Calculated properties

When ordered Cd0.2Zn0.8Se (I-4m2) is calculated with TPSSh, the computed minimum vertical band gap is 1.851 eV. As measured, Cd0.2Zn0.8Se (alloy, zincblende, F-43m) has a band gap of 2.37 eV (film, 300 K, spectroscopic ellipsometry).
When CsLi2TeCl (I4mm) is calculated with r2SCAN0, the computed minimum vertical band gap is 4.539 eV.
We ran GW (G₀W₀@HSE06) on Cd2SSe (P-4m2) (+4.5% biaxial strain in the (110) plane, other dimensions held) and found that its computed minimum vertical band gap is 1.673 eV.
When Fr2NaAlF6 (Fm-3m) is calculated with mTASK, the computed minimum vertical band gap is 10.92 eV.
We ran HSE06 on NaGeCl3 (R3c) and found that its computed minimum vertical band gap is 4.818 eV.
We ran HISS on CN (Pnnm) ((010) in-plane biaxial strain of -1.5%) and found that its computed minimum vertical band gap is 7.437 eV, its E_strained − E_unstrained is 9.761 meV atom⁻¹ and its mean in-plane stress σ_∥ (positive = tensile) is -17.88 GPa.
When YSeF (P63mc) is calculated with DD-r2SCANH, the computed minimum vertical band gap is 4.484 eV.
When Ba3Bi2O8 (R-3m) is calculated with HSE06, the computed minimum vertical band gap is 2.932 eV.
We ran HSE06 on GaAl3P3N (Amm2) and found that its computed minimum vertical band gap is 0.298 eV and its harmonic average of the effective mass of holes over crystal directions is 0.476 m_0.
We ran AK13 on BeCd2Te3 (P3m1) (fixed BeZn2Te3 cell) and found that its computed minimum vertical band gap is 2.358 eV.
We ran HSE06 on Sc2In2AlN5 (R-3m) and found that its computed minimum vertical band gap is 2.982 eV.
When Mg2Zn3S3Te2 (R3m) is calculated with HSE06, the computed minimum vertical band gap is 1.574 eV.
We ran HSE06 on Ca4Si2Se7S (Pm) and found that its computed minimum vertical band gap is 3.349 eV.
We ran DD-r2SCANH on ordered Ga0.5Al0.5N (I-42d) and found that its computed minimum vertical band gap is 4.842 eV.
When BaSr2Tl3Sn3H3 (R3) is calculated with HSE06, the computed minimum vertical band gap is 0.194 eV.
When LuSbO4 (I41/a) is calculated with HSE06, the computed minimum vertical band gap is 4.201 eV.
We ran r2SCAN+rVV10+SOC on SnO (P63mc) and found that its computed minimum vertical band gap is 0.871 eV. Experiment gives SnO (P4/nmm) a smallest direct gap of 2.5 eV.
When MgHg2SeTe2 (P3m1) is calculated with PBE0, the computed minimum vertical band gap is 0.904 eV.
We ran HSE12s on Ag3TiF7 (R3m) (ε_[11-20] = +1%, uniaxial) and found that its computed minimum vertical band gap is 3.900 eV.
We ran r2SCANh on ZnAlSbS (R3m) and found that its computed minimum vertical band gap is 0.714 eV.
When SiBiSe3 (P-31m) (on the lattice of SiBiTe3) is calculated with HSE06+D3, the computed minimum vertical band gap is 1.197 eV.
When SrSiO3 (Pm-3m) (ε_[110] = -1.6%, uniaxial) is calculated with HSE06, the computed minimum vertical band gap is 5.424 eV.
We ran r2SCAN0 on LuYO4 (Cm) and found that its computed minimum vertical band gap is 7.089 eV.
When ordered MgS0.5Se0.5 (P-4m2) (ε_[001] = +2.4%, uniaxial) is calculated with MGGAC, the computed minimum vertical band gap is 4.126 eV.
When Ca4PCl5 (C2/m) is calculated with HSE06, the computed minimum vertical band gap is 2.928 eV, the Voigt–Reuss–Hill shear modulus is 13.60 GPa, the modulus of elasticity (Hill average) is 33.95 GPa, the Voigt-Reuss-Hill Poisson ratio ν_VRH is 0.248, the polycrystalline longitudinal sound velocity is 4.314 km s⁻¹ and the transverse elastic wave velocity in the polycrystal is 2.496 km s⁻¹.
We ran HSEsol on NaAlSe2S (Cm) and found that its computed minimum vertical band gap is 0.921 eV and its harmonic average of the effective mass of holes over crystal directions is 0.151 m_0.
When BeIn2SnAs2P2 (C2) is calculated with HISS+SOC, the computed minimum vertical band gap is 1.667 eV.
When ordered chalcopyrite ZnSnP2 (ε_[001] = +0.8%, uniaxial) is calculated with HSE06, the computed minimum vertical band gap is 1.641 eV, the E_strained − E_unstrained is 0.367 meV atom⁻¹ and the σ_uniaxial (tensile > 0) is 0.644 GPa. In the lab, unstrained ZnSnP2 (I-42d) shows a band gap of 1.45 eV (298 K).
We ran HSE06@PBE on ordered Mg0.5Zn0.5O (P-6m2) (at 1.5 GPa) and found that its computed minimum vertical band gap is 3.889 eV. Experimentally, Mg0.5Zn0.5O (alloy, P63mc) has a band gap of 4.5 eV (film).
We ran HSE06 on Si3Ge11 (R3m) and found that its computed minimum vertical band gap is 1.061 eV.
We ran rev-vdW-DF2 on 2H-WSe2 (P63/mmc) (+0.5% uniaxial strain along [11-20]) and found that its computed minimum vertical band gap is 1.499 eV. When unstrained WSe2 (P63/mmc) is measured, the smallest direct gap is 1.69 eV (0 K, reflectance of the A exciton).
When MgCu2GeSe3Te (Cm) (fixed MgCu2SiSe3Te cell) is calculated with HSEsol+SOC, the computed minimum vertical band gap is 1.145 eV.